## InAl2BAs4 in P3m1
GFN1-xTB (tight binding) results
remark: without LO-TO splitting
maximum zone-center phonon frequency (no LO-TO splitting): 585 1/cm

## wolframite-type GaTaO<sub>4</sub>, uniaxial strain ε = +0.5% along [100]
PBEsol results
remark: without LO-TO splitting
maximum zone-center phonon frequency (no LO-TO splitting): 818 1/cm

## Ca<sub>3</sub>Cu<sub>2</sub>Ga in P4/mmm
MACE-MPA-0 (machine-learned potential) results
remark: without LO-TO splitting
maximum zone-center phonon frequency (no LO-TO splitting): 174 1/cm

## LaNbGe in P4/nmm
PET-OMat-S (machine-learned potential) results
remark: without LO-TO splitting
maximum zone-center phonon frequency (no LO-TO splitting): 226 1/cm

## NiAs-type IrSn in P6<sub>3</sub>/mmc, at a pressure of 1.5 GPa
PET-OMat-S (machine-learned potential) results
remark: without LO-TO splitting
maximum zone-center phonon frequency (no LO-TO splitting): 173 1/cm

## Ga<sub>2</sub>SbSe in R-3m
r²SCAN results
remark: without LO-TO splitting
maximum zone-center phonon frequency (no LO-TO splitting): 155 1/cm

## InPCl6 in P312
vdW-DF-cx results
remark: without LO-TO splitting
maximum zone-center phonon frequency (no LO-TO splitting): 346 1/cm

## Al<sub>4</sub>AsS<sub>3</sub> in I4/mmm, uniaxial strain ε = +1.2% along [001]
PBEsol results
remark: without LO-TO splitting
maximum zone-center phonon frequency (no LO-TO splitting): 297 1/cm

## MgCd<sub>2</sub>S<sub>2</sub>Se in Imm2, at a pressure of 3 GPa
PBEsol results
remark: without LO-TO splitting
maximum zone-center phonon frequency (no LO-TO splitting): 366 1/cm

## CS<sub>2</sub> in R-3c
r²SCAN+D3(BJ) results
remark: without LO-TO splitting
maximum zone-center phonon frequency (no LO-TO splitting): 1581 1/cm
experiment: CS2 (Cmce): highest zone-centre phonon = 1530 cm⁻¹ (ATR infrared)

## AgHS in Aem2
LDA results
remark: doubtful: it relaxed to a cell whose proportions differ from the given one's by over 8%; without LO-TO splitting
maximum zone-center phonon frequency (no LO-TO splitting): 2108 1/cm

## TiZrGe<sub>2</sub>As<sub>2</sub> in P4mm
PBEsol results
remark: without LO-TO splitting
maximum zone-center phonon frequency (no LO-TO splitting): 269 1/cm

## Pd<sub>2</sub>Ni<sub>3</sub>Sn<sub>2</sub> in R-3m
PBEsol results
remark: without LO-TO splitting
maximum zone-center phonon frequency (no LO-TO splitting): 226 1/cm

## Bi3O4I in P4/mmm
r²SCAN+D4 results
remark: without LO-TO splitting
maximum zone-center phonon frequency (no LO-TO splitting): 498 1/cm

## Zr2Cu3Ga in R-3m
PBEsol results
remark: without LO-TO splitting
maximum zone-center phonon frequency (no LO-TO splitting): 283 1/cm

## W<sub>3</sub>MoS<sub>4</sub>Te<sub>4</sub> in P3m1, under biaxial strain of -3% in the (0001) plane
rVV10 results
remark: without LO-TO splitting
maximum zone-center phonon frequency (no LO-TO splitting): 406 1/cm